Task: estimate the DFT (PBE) result for CoCuAl2 [P4/mmm].
Answer: cell volume per atom 12.4 A^3/atom

Task: estimate the DFT (PBEsol) result for gallium aluminum arsenide (GaAl₂As₃) [Imm2] (4.5 GPa).
Answer: lattice parameter a 3.941 Å, b 11.82 Å, lattice constant c 5.568 Å, ρ 4.462 g cm⁻³, mean nearest-neighbor separation 2.411 Å and minimum first-shell coordination distance d_min of As 2.409 Å

Task: estimate the PBE0 result for Ge₇Si [Pmm2] ((100) plane strained biaxially by +2%) (remark: doubtful: the run may have ended in a false, metastable or unconverged electronic or spin state).
Answer: theoretical Eg^dir 0.476 eV

Q: What does SevenNet-0 (machine-learned potential) give for vanadium antimonide (V₃Sb₇) [Im-3m]?
A: The E_f is -0.06 eV atom⁻¹.

Task: estimate the DFT (PBE) result for barium lead zirconium oxide (BaPbZr₂O₆) [P4/mmm].
Answer: theoretical Eg^dir 3.388 eV

Q: What does r2SCAN meta-GGA give for Sn [Pm-3m]?
A: The cell volume per atom is 28.6 A^3/atom.
As measured, Sn (I41/amd) has a volume of 27.05 Å³/atom (diffraction).

Q: What does PET-MAD-S 1.6 (machine-learned potential) give for C₂Mo₃N₄Ti₃ [P3m1]?
A: The E_f is -0.91 eV atom⁻¹.

Q: What does r2SCAN meta-GGA give for spinel MnO₄Rh₂?
A: The cell volume per atom is 11.4 A^3/atom.

Q: What does MACE-MPA-0 (machine-learned potential) give for SiO2 [P213]?
A: The cell volume per atom is 15.9 A^3/atom.
Measurements on it find a volume of 15.29 Å³/atom (diffraction).

Q: What does PW91 give for cubic Laves phase Al₂Lu [Fd-3m] ((001) plane strained biaxially by +0.75%)?
A: The D(E) averaged from about 0.2 eV below to about 0.2 eV above EF is 0.589 states/eV per atom.

Task: estimate the PBE+D3(BJ) result for a freestanding sheet of GeSb₄SnTe₈ (+0.8% in-plane uniaxial strain perpendicular to the shortest lattice vector) (remark: doubtful: the k-points may have missed a band edge, or a crossing of bands).
Answer: E_vac − E_VBM 4.87 eV

Task: estimate the rVV10+U result for Hf3ZrO8 [I-42m].
Answer: average electron effective mass 0.92 m_e

Q: What does DFT-LDA give for HgMg₂STe₃Zn [Pmm2] ((001) plane strained biaxially by -0.5%)?
A: The average electron effective mass is 0.10 m_e.

Task: estimate the PET-MAD-S 1.6+D3(BJ) (machine-learned potential) result for AlBNSb [P-6m2].
Answer: minimum optical phonon frequency ω_min at the Γ point (imaginary modes negative) -181.9 cm^-1

Q: What does DFT (PBEsol) give for CaAl2TiO6 [P4/mmm]?
A: The E_f is -2.74 eV atom⁻¹.

Task: estimate the r2SCAN meta-GGA result for 6H-SZn [P6₃mc] (P63mc before relaxation).
Answer: cell volume per atom 19.6 A^3/atom
When SZn (8-layer polytype, P63mc) is measured, the volume is 19.71 Å³/atom (diffraction).